C10H14B2Cl4MnN2O4 (P-1): calculated and measured properties

Volume: calculated: r2SCAN+rVV10 10.61 Å³/atom | expt.: 10.97 Å³/atom (100 K, diffraction)